First-principles data

Compound & Symmetry & Case & Theory & Result & experiment \\
\hline
rock-salt BaTe & - & - & rev-vdW-DF2 & Voigt–Reuss–Hill shear modulus 17.69 GPa; Hill Young's modulus E$_{H}$ 44.46 GPa; elastic modulus C$_{11}$ 75.74 GPa; elastic modulus C$_{12}$ 7.80 GPa; elastic modulus C$_{44}$ 11.07 GPa & - \\
ZnO & F-43m & - & PET-OMAD-S (machine-learned potential) & Voigt–Reuss–Hill shear modulus 38.53 GPa; Hill Young's modulus E$_{H}$ 106.1 GPa; elastic modulus C$_{11}$ 169.4 GPa; elastic modulus C$_{12}$ 129.8 GPa; elastic modulus C$_{44}$ 59.96 GPa; max. Γ phonon freq. (computed cell) 525.0 cm⁻¹ & ZnO (hexagonal, P63mc): Young's modulus 122 GPa (polycrystal, 293 K); ZnO (zincite, P63mc): shear modulus 44.2 GPa (polycrystal, 298 K, 99% dense, ultrasonic interferometry) \\
trigonal MgCdSe$_{2}$ & #156 & - & DFT-PBEsol & Voigt–Reuss–Hill shear modulus 14.60 GPa; Hill Young's modulus E$_{H}$ 39.89 GPa; elastic modulus C$_{11}$ 70.86 GPa; elastic modulus C$_{12}$ 42.82 GPa; elastic modulus C$_{13}$ 36.39 GPa & - \\
half-Heusler HfPdSn & #216 & - & PET-OMAD-S (machine-learned potential) & Voigt–Reuss–Hill shear modulus 52.03 GPa; Hill Young's modulus E$_{H}$ 138.4 GPa; elastic modulus C$_{11}$ 194.1 GPa; elastic modulus C$_{12}$ 106.4 GPa; elastic modulus C$_{44}$ 58.32 GPa; ν (Hill average) 0.330 & - \\
trigonal HfSiC$_{2}$ & #156 & uniaxial strain ∥ [1$\bar{1}$00]: -0.8% & DFT-PBEsol & Voigt–Reuss–Hill shear modulus 60.35 GPa; Hill Young's modulus E$_{H}$ 162.2 GPa; E$_{strained}$ − E$_{unstrained}$ 0.589 meV atom⁻¹; uniaxial stress (+ tensile, − compressive) -1.654 GPa; ν (Hill average) 0.344 & - \\
rhombohedral NaInSe$_{2}$ & #166 & - & PET-OMAD-S (machine-learned potential) & Voigt–Reuss–Hill shear modulus 22.99 GPa; Hill Young's modulus E$_{H}$ 58.03 GPa; elastic modulus C$_{11}$ 81.36 GPa; elastic modulus C$_{12}$ 30.30 GPa; elastic modulus C$_{13}$ 23.66 GPa; elastic modulus C$_{33}$ 55.81 GPa & - \\
cubic W$_{7}$Ta & #200 & - & PET-OMAD-S (machine-learned potential) & Voigt–Reuss–Hill shear modulus 121.6 GPa; Hill Young's modulus E$_{H}$ 319.6 GPa; elastic modulus C$_{11}$ 521.4 GPa; elastic modulus C$_{12}$ 168.7 GPa; elastic modulus C$_{44}$ 94.50 GPa; ν (Hill average) 0.314 & - \\
antifluorite Mg2Ge & Fm-3m & - & DFT-PBE & Voigt–Reuss–Hill shear modulus 41.60 GPa; Hill Young's modulus E$_{H}$ 97.78 GPa; elastic modulus C$_{11}$ 107.1 GPa; elastic modulus C$_{12}$ 21.70 GPa; elastic modulus C$_{44}$ 40.89 GPa & shear modulus 46.8 GPa (Voigt average from measured stiffnesses), C11 117.9 GPa, C12 23 GPa (sound velocities), C44 47 GPa (single crystal, 298 K, adiabatic) \\
tetragonal SnSiC$_{2}$ & #115 & - & PET-OMAD-S (machine-learned potential) & Voigt–Reuss–Hill shear modulus 99.75 GPa; Hill Young's modulus E$_{H}$ 250.2 GPa; max. Γ phonon freq. (computed cell) 715.2 cm⁻¹; ΔH$_{mix}$ relative to SiC (F$\bar{4}$3m) and SnC (F$\bar{4}$3m) 106.7 meV atom⁻¹; ν (Hill average) 0.254; aggregate compressional wave velocity V$_{P}$ 7.414 km s⁻¹ & - \\
NbFeSb & F-43m & - & DFT-PBEsol & Voigt–Reuss–Hill shear modulus 87.32 GPa; Hill Young's modulus E$_{H}$ 226.2 GPa; elastic modulus C$_{11}$ 342.0 GPa; elastic modulus C$_{12}$ 105.4 GPa; elastic modulus C$_{44}$ 71.13 GPa & - \\
InGaN2 & P-4m2 & +1% biaxial strain in the (110) plane & DFT-PBEsol & Voigt–Reuss–Hill shear modulus 73.01 GPa; Hill Young's modulus E$_{H}$ 188.9 GPa; E$_{strained}$ − E$_{unstrained}$ 1.480 meV atom⁻¹; average of the two in-plane principal stresses (tension taken as positive) 1.802 GPa; ν (Hill average) 0.294 & - \\